When zinc blende InP [F-43m] (at 3 GPa) is calculated with DFT (PBEsol), the cell parameter a is 5.800 Å, the crystal density is 4.964 g/cm^3, the mean nearest-neighbour distance is 2.511 Å, the shortest In–X distance (X in the first shell) is 2.511 Å, the maximum distance from In to its first-shell neighbors is 2.511 Å and the relative volume variation is -4.002 %. When InP (F-43m) at ambient pressure is measured, the density is 4.79 g/cm³ (theoretical density). When InP (cubic, F-43m) at ambient pressure is measured, a = 5.869 Å.
We ran DFT (PBEsol) on cubic BAs [F-43m] (at 12 GPa) and found that its cell parameter a is 4.665 Å, its crystal density is 5.608 g/cm^3, its mean nearest-neighbour distance is 2.020 Å, its shortest B–X distance (X in the first shell) is 2.020 Å, its maximum distance from B to its first-shell neighbors is 2.020 Å and its relative volume variation is -7.064 %. In the lab, BAs (cubic, F-43m) at ambient pressure shows a = 4.777 Å (298 K). In the lab, BAs (zincblende, F-43m) at ambient pressure shows a density of 5.22 g/cm³ (300 K).
We ran DFT (PBEsol) on Cu [Fm-3m] and found that its cell parameter a is 3.568 Å, its crystal density is 9.296 g/cm^3 and its mean nearest-neighbour distance is 2.523 Å. In experiments on Cu (Fm-3m), a = 3.608 Å (fcc, polycrystal, electrodeposited, 99.8% pure) and the density is 8.9 g/cm³ (fcc, 298 K).
We ran DFT (PBEsol) on antifluorite Li2S and found that its cell parameter a is 5.655 Å, its crystal density is 1.688 g/cm^3, its mean nearest-neighbour distance is 2.449 Å, its shortest Li–X distance (X in the first shell) is 2.449 Å and its maximum distance from Li to its first-shell neighbors is 2.449 Å. In the lab, Li2S (Fm-3m) shows a = 5.708 Å (antifluorite) and a density of 1.66 g/cm³.
When B11 TiAg [P4/nmm] is calculated with DFT (PBEsol), the cell parameter a is 2.873 Å, the c is 8.032 Å, the crystal density is 7.802 g/cm^3 and the mean nearest-neighbour distance is 2.819 Å. Measurements on TiAg (P4/nmm) find a = 4.11 Å (tP4).
We ran DFT (PBEsol) on β-Li3N (-3% uniaxial strain along [1-100]) and found that its cell parameter a is 3.454 Å, its c is 6.283 Å, its crystal density is 1.747 g/cm^3, its mean nearest-neighbour distance is 2.021 Å, its shortest N–X distance (X in the first shell) is 1.983 Å and its maximum distance from N to its first-shell neighbors is 2.328 Å. In experiments on unstrained Li3N (P6/mmm), the density is 1.28 g/cm³. In experiments on unstrained Li3N (P63/mmc), a = 3.552, c = 6.31 Å (experimental value quoted from Beister et al. 1988).
We ran DFT (PBEsol) on Li2PdO2 [Immm] (-2.25% uniaxial strain along [010]) and found that its cell parameter a is 3.002 Å, its lattice parameter b is 3.680 Å, its c is 9.172 Å, its crystal density is 4.991 g/cm^3, its mean nearest-neighbour distance is 1.921 Å and its shortest O–X distance (X in the first shell) is 1.893 Å. As measured, Li2PdO2 (Immm) has a = 2.975, b = 3.74, c = 9.354 Å (diffraction, on the paper's own axes). As measured, unstrained Li2PdO2 (Li2CuO2 type, Immm) has a density of 4.85 g/cm³ (single crystal, X-ray density, single-crystal X-ray diffraction).
We ran DFT (PBEsol) on α-MgH2 [P4_2/mnm] (at 5 GPa) and found that its cell parameter a is 4.320 Å, its c is 2.959 Å, its crystal density is 1.583 g/cm^3, its mean nearest-neighbour distance is 1.862 Å, its shortest Mg–X distance (X in the first shell) is 1.862 Å and its maximum distance from Mg to its first-shell neighbors is 1.900 Å. In experiments on MgH2 (tetragonal, P42/mnm) at ambient pressure, a = 4.517, c = 3.02 Å and the density is 1.45 g/cm³ (298 K).